{"compound": "(1 0 0) Fe(C₄H₈O₂)Cl₂·2H₂O surface", "space_group": "P2₁/c", "method": "r2SCAN+rVV10", "surface energy [J/m2]": 0.22}
{"compound": "Fe₃Si", "space_group": "Fm3̄m", "system": "double counting: fixed, kelvin: 600", "method": "PBEsol+DMFT at 600 K with a fixed double counting", "magnetic ions' share of the states at the poorer edge of the gap by DMFT, taken as 0 if there is no gap or a wide band sets it [%]": 0.00}
{"compound": "ZrSrN₂", "space_group": "R3̄m", "method": "hybrid DFT (HSE06)", "computed least direct gap [eV]": 1.73, "computed band gap with spin-orbit coupling [eV]": 1.15}
{"compound": "rock-salt CaPo", "method": "r2SCAN+rVV10", "density [g/cm³]": 6.02, "energy above competing phases [meV/atom]": -429, "cohesive energy [eV/atom]": 3.96, "experiment": "density 6.04 g/cm³ (halite type)"}
{"compound": "CdLiCl₃", "space_group": "P2₁/m", "method": "hybrid DFT (HSE06)", "computed least direct gap [eV]": 5.29, "computed band gap with spin-orbit coupling [eV]": 5.22}
{"compound": "P", "space_group": "C2/m", "method": "hybrid DFT (HSE06)", "computed least direct gap [eV]": 3.74, "experiment": "P (black phosphorus (orthorhombic), Cmce): band gap 0.33 eV (4.4 K, scanning tunneling spectroscopy)"}
{"compound": "(1 1 3) BiPd₆Fe surface", "space_group": "P4/mmm", "method": "DFT (r2SCAN)", "work function [eV]": 4.63}
{"compound": "In₂Ca₃As₄", "space_group": "Pnnm", "method": "r2SCAN+rVV10", "energy of formation [eV/atom]": -1.04}
{"compound": "Mg4MnB10", "space_group": "P6/mmm", "method": "DFT (r2SCAN)", "shear modulus [GPa]": 128, "Young's modulus [GPa]": 304}
{"compound": "In₂Cd₃S₆", "space_group": "R3", "method": "r2SCAN+rVV10", "bulk modulus [GPa]": 37}
{"compound": "Ti₄CN₃", "space_group": "R3̄m", "method": "a Pourbaix diagram (r2SCAN, with tabulated energies of ions and oxides)", "share of its atoms other than O and H that dissolve or leave as gas at pH 0 and 0 V [%]": 100, "volume of the solids with oxygen that it turns into at pH 0 and 0 V, over its own": 0.0, "driving force to decompose in water at pH 0 and 0 V [eV per atom]": 1.30}
{"compound": "Cs3HSe2O8", "space_group": "C2/m", "system": "(201) surface", "method": "DFT (r2SCAN)", "surface energy [J/m2]": 0.19}
{"compound": "Nb₂₁S₈", "space_group": "I4/m", "method": "DFT (r2SCAN)", "shear modulus [GPa]": 82, "Young's modulus [GPa]": 216}
{"compound": "Ni₇Ba₃B₂", "space_group": "R3̄m", "method": "PBEsol+DMFT at 600 K with a fixed double counting", "magnetic ions' share of the states at the poorer edge of the gap by DMFT, taken as 0 if there is no gap or a wide band sets it [%]": 0.00}
{"compound": "perovskite MoCaO₃", "method": "r2SCAN+U", "bulk modulus [GPa]": 179}
{"compound": "LiCa4B3N6", "space_group": "Im-3m", "method": "derived from r2SCAN and from AFQMC on cohesion (with the RPA's size correction)", "cohesive energy by AFQMC per volume [eV/Å³]": 0.4186}
{"compound": "BaGa2Te4", "space_group": "I422", "method": "r2SCAN+rVV10", "bulk modulus [GPa]": 27}
{"compound": "Zn2Sn2As3N", "space_group": "C2", "method": "DFT (r2SCAN)", "shear modulus [GPa]": 39.7, "Young's modulus [GPa]": 101}
{"compound": "(1 0 1) La₃SiN surface", "space_group": "Pnma", "method": "DFT (r2SCAN)", "surface energy [J/m2]": 0.78}
{"compound": "Ca₂Sr₂P₂O", "space_group": "I4/mmm", "method": "DFT (r2SCAN)", "shear modulus [GPa]": 46, "Young's modulus [GPa]": 110}
{"compound": "Ca3Sn", "space_group": "Pm-3m", "method": "DFT (r2SCAN)", "bulk modulus [GPa]": 32}
{"compound": "MgCl6", "space_group": "P-1", "method": "GW (G₀W₀@HSE06)", "computed band gap [eV]": 5.99}
{"compound": "(1 1 1) AlAsO₃ surface", "space_group": "Pnma", "method": "DFT (r2SCAN)", "surface energy [J/m2]": 0.30}
{"compound": "(0 1 1) CdSr₂As₂ surface", "space_group": "Cmc2₁", "method": "r2SCAN+rVV10", "surface energy [J/m2]": 0.85}
{"compound": "(112̄0) Ga₃Nb₂Hf₃ surface", "space_group": "P6₃/mcm", "method": "DFT (r2SCAN)", "surface energy [J/m2]": 2.43}
{"compound": "As2Te2Se", "space_group": "P21/c", "method": "diffusion Monte Carlo on cohesion (with LDA's fixed nodes)", "cohesive energy by diffusion Monte Carlo [eV per atom]": 2.64}
{"compound": "Sn₃La₅", "space_group": "P6₃/mcm", "method": "DFT (r2SCAN)", "energy of formation [eV/atom]": -0.83}
{"compound": "Ta₂BC", "space_group": "Cmcm", "method": "DFT (r2SCAN)", "bulk modulus [GPa]": 301}
{"compound": "Ag2CdGeTe2Se2", "space_group": "C2", "method": "r2SCAN+rVV10", "net moment [μB/atom]": 0.00}
{"compound": "Ruddlesden-Popper Ba2SnO4", "space_group": "I4/mmm", "method": "DD-RSH-CAM with spin-orbit coupling", "computed band gap [eV]": 5.72}
{"compound": "ScLiO₂", "space_group": "I4₁/amd", "method": "DFT (r2SCAN)", "energy of formation [eV/atom]": -3.26}
{"compound": "Cu3Ni4ZrO12", "space_group": "Im-3", "system": "u: 8.0, double counting: following, bands: r2scan, kelvin: 600", "method": "r2SCAN+DMFT at 600 K with U = 8 eV, paramagnetic", "paramagnet's gap by DMFT [eV]": 0.0, "paramagnet's largest lasting local moment along one axis by DMFT [μB]": 0.48, "largest instantaneous local moment along one axis by DMFT [μB]": 1.26}